Calculated properties

r2SCAN+U+rVV10 predicts that RuMnCl₆ [R3, no. 146] has a magnetic moment per atom of 0.00 μB/atom.
HSE06+D3 gives PtBTe₃ [R-3, no. 148] a magnetic moment per atom of 0.00 μB/atom.
GGA-PBE gives BiYCe [I4/mmm, no. 139] a magnetic moment per atom of 0.00 μB/atom.
r²SCAN predicts that ScZnLi₃S₄ [Pm, no. 6] has a magnetic moment per atom of 0.00 μB/atom.
r²SCAN gives RbSbTe₂ [R-3m, no. 166] a magnetic moment per atom of 0.00 μB/atom.
r2SCAN+rVV10 gives Cu₄Mn₃As₃ [Cmcm, no. 63] a magnetic moment per atom of 0.00 μB/atom.
r²SCAN gives ordered W₀.₅Mo₀.₅B [Amm2, no. 38] a magnetic moment per atom of 0.00 μB/atom.
r²SCAN gives HP-bismuth trioxide [P31c, no. 159] a magnetic moment per atom of 0.00 μB/atom.
r²SCAN predicts that Zn₁₄Ni₉Lu₆ [Fm-3m, no. 225] has a magnetic moment per atom of 0.00 μB/atom.
r2SCAN+U predicts that MnCoNiF₆ [P-31c, no. 163] has a magnetic moment per atom of 0.67 μB/atom.
HSE predicts that K₃SbSe₃ [R3m, no. 160] has a magnetic moment per atom of 0.00 μB/atom.
GGA-PBE predicts that U₂SrS₄ [I-42d, no. 122] has a magnetic moment per atom of 0.86 μB/atom.
r²SCAN predicts that ordered Cs₀.₅Li₀.₅FeS₂ [Cm, no. 8] has a magnetic moment per atom of 0.00 μB/atom.
HSE predicts that NbHfLuO₆ [Pc, no. 7] has a magnetic moment per atom of 0.00 μB/atom.
r2SCAN+rVV10 predicts that Tl₁₀Na₂O₅I₂ [C2/m, no. 12] has a magnetic moment per atom of 0.00 μB/atom.
r²SCAN predicts that Re₄LaSi₂ [Cmmm, no. 65] has a magnetic moment per atom of 0.00 μB/atom.
r2SCAN+rVV10 gives UO₃H [Pna2₁, no. 33] a magnetic moment per atom of 0.00 μB/atom.
r2SCAN+rVV10 predicts that Rb2LiAlF6 [Fm-3m] has a magnetic moment per atom of 0.00 μB/atom.
r2SCAN+U gives Mn2WO6 [P312] a magnetic moment per atom of 0.22 μB/atom.
r²SCAN predicts that Zn₂Ag₃Mn₂La₁₂ [Immm, no. 71] has a magnetic moment per atom of 0.00 μB/atom.
r²SCAN gives Eu2Hf2O7 [P-4m2] (remark: the magnetic order is undecided) a magnetic moment per atom of 1.09 μB/atom.
r²SCAN predicts that MnPtGa [Ima2] has a magnetic moment per atom of 1.34 μB/atom. In experiments on MnPtGa (Ni2In type, P63/mmc), the saturation moment per atom is 1.05 μB (powder, magnetometry).
r²SCAN gives PrSbTe [P4/nmm, no. 129] (remark: 4f moments left out) a magnetic moment per atom of 0.00 μB/atom.
r2SCAN+rVV10 gives PdKPS₄ [P4₂/mnm, no. 136] a magnetic moment per atom of 0.00 μB/atom.
GGA-PBE gives zinc aluminum sulfide (ZnAl₂S₄) [I-4, no. 82] a magnetic moment per atom of 0.00 μB/atom.
r²SCAN predicts that Pt₂IrSc [P4/mmm, no. 123] has a magnetic moment per atom of 0.00 μB/atom.
r²SCAN predicts that cobalt cyanamide (CoCN₂) [P6₃/mmc, no. 194] has a magnetic moment per atom of 0.00 μB/atom.
r2SCAN+U gives UAgF₆ [Ia-3, no. 206] (remark: the magnetic order is undecided) a magnetic moment per atom of 0.12 μB/atom.
r²SCAN predicts that Pt₂MnHf [I4/mmm, no. 139] has a magnetic moment per atom of 0.00 μB/atom.
r2SCAN+rVV10 gives Mn₉Ba₃Sb₂As₆ [I4mm, no. 107] a magnetic moment per atom of 0.25 μB/atom.
r2SCAN+U+rVV10 predicts that delafossite silver iron oxide [R-3m, no. 166] has a magnetic moment per atom of 0.00 μB/atom.
r²SCAN predicts that MoOsLiO₆ [P4₂nm, no. 102] has a magnetic moment per atom of 0.00 μB/atom.